BaSF (C2/m, #12) | HSE06 | computed minimum direct energy gap 3.690 eV [measured: band gap = 2.7 eV (optical reflectance)]
hexagonal diamond elemental silicon, (11-20)-plane biaxial strain: -2% | CAM-B3LYP | computed minimum direct energy gap 4.274 eV | strain energy per atom 13.05 meV per atom | average in-plane stress (σxx + σyy)/2 (tensile > 0) -5.135 GPa [measured: unstrained Si (diamond, Fd-3m): smallest direct gap = 3.4 eV (approximate)]